Simulation summary

U3WN8 in Pm-3m by PBEsol -> volume 11.3 Å³/atom
HfZrSbAs in P-6m2 by PBEsol -> volume 21.4 Å³/atom
Na2AgPO4 in I-42m by r²SCAN -> volume 13.5 Å³/atom
Mg2ZnS2Se in Cmc2_1 by HSE06 -> volume 22.9 Å³/atom
TaRu2In in Fm-3m by PET-OMAD-S (machine-learned potential) -> volume 15.6 Å³/atom
Ti3MoFe2 in P4/mmm by EAM (force field) -> volume 14.9 Å³/atom
K4Pd2TeSe3 in Cm by PBEsol -> volume 28.7 Å³/atom
LaPt4Zn2Al in R-3m by PBEsol -> volume 17.1 Å³/atom
RhPdO2 in R-3m by PBEsol -> volume 11.8 Å³/atom
RuNi2Al3 in P4/mmm by PET-OMat-S (machine-learned potential) -> volume 12.6 Å³/atom
ZrBrClI2 in C2 by HSE06+D3 -> volume 38.3 Å³/atom
LaCuAl3 in Fmm2 by PBEsol -> volume 19.2 Å³/atom
ilmenite-type ZnSnO3 in R-3 by PBEsol -> volume 11.4 Å³/atom
Cs2InBr5 in I4mm by PBEsol -> volume 40.2 Å³/atom
Ru3CuAl2 in P-3m1 by PET-OMat-S (machine-learned potential) -> volume 13.3 Å³/atom
inverse Heusler CrFe2Ga by PBEsol (remark: doubtful) -> volume 11.6 Å³/atom; vs lab value: CrFe2Ga (Fm-3m): volume = 12.35 Å³/atom (diffraction)
Sc4BiTe2S in Pmmm by PBEsol -> volume 23.1 Å³/atom
Mo3Co in Pm-3n by PBEsol -> volume 14.1 Å³/atom
Cs3KAg2Sb2 in Pm by HSE06 -> volume 41.3 Å³/atom
NaAuPbSe2 in P2/c by SevenNet-l3i5 (machine-learned potential) -> volume 28.7 Å³/atom
LaCu2GaGe in P4/nmm by PBEsol -> volume 17.6 Å³/atom
Ag3AuS2 in Ibam by r²SCAN (remark: doubtful: it relaxed to a cell whose proportions differ from the given one's by over 8%) -> volume 19.6 Å³/atom; vs lab value: Ag3AuS2 (P4132): volume = 19.13 Å³/atom (diffraction)
Rh3Co3Al2 in Pm by PBEsol -> volume 12.4 Å³/atom
Ca4CdHg3Ge4 in I-42m by r²SCAN -> volume 24.0 Å³/atom